Compound & Space group & System & Theory & Remark & Result & lab value \\
\hline
tetragonal niobium monocarbide & I4/mmm & substitutional Ta impurity at the Nb site (TaNb), +0.75% biaxial strain in the (001) plane, 1/16 doping & LDA & - & mean density of states in a window of roughly ±0.4 eV centred on E_F 0.375 states/eV per atom & - \\
rock-salt silver chloride & Fm-3m & substitutional Br impurity at the Cl site (BrCl), sublattice concentration 1/16 & PBE & - & unit-cell edge length a 5.626 angstrom; doped-site bond distance d_avg, averaged over the 6 nearest neighbours 2.864 angstrom; relative variation of the volume per atom 0.839 % & - \\
monoclinic Ga2AlInP4 (010) surface & Cm & 7.9 Å thick layer & HSE06@PBE & - & calculated minimum direct energy gap 2.639 eV & - \\
trigonal In2NP (11-20) surface & P3m1 & 5.8 Å thick layer & HSE06 & - & VBM depth below vacuum 5.7 eV & - \\
triclinic ZnHgCd3Te5 & P1 & - & B3LYP & doubtful: it includes the strain energy of another functional's geometry & formation energy referenced to the Cm phases of Cd4ZnTe5 and Hg4ZnTe5 0.836 meV per atom & - \\
GaAl4P5 & I-4 & Se substituting for P (next to 4 Al), 20% Se & PBE & - & unit-cell edge length a 8.760 angstrom; lattice parameter c 5.542 angstrom; doped-site bond distance d_avg, averaged over the 4 nearest neighbours 2.542 angstrom; relative variation of the volume per atom 1.914 % & - \\
GaSe & C2/m & sheet, 1 layer & r²SCAN+D3(BJ) & - & VBM depth below vacuum 5.5 eV & GaSe (P-6m2): ionisation energy 5.4 eV (ultraviolet photoemission in ultrahigh vacuum) \\
tetragonal ordered Al0.5Ga0.5P & P-4m2 & - & SCAN & - & formation energy referenced to the F-43m phases of GaP and AlP 2.627 meV per atom & - \\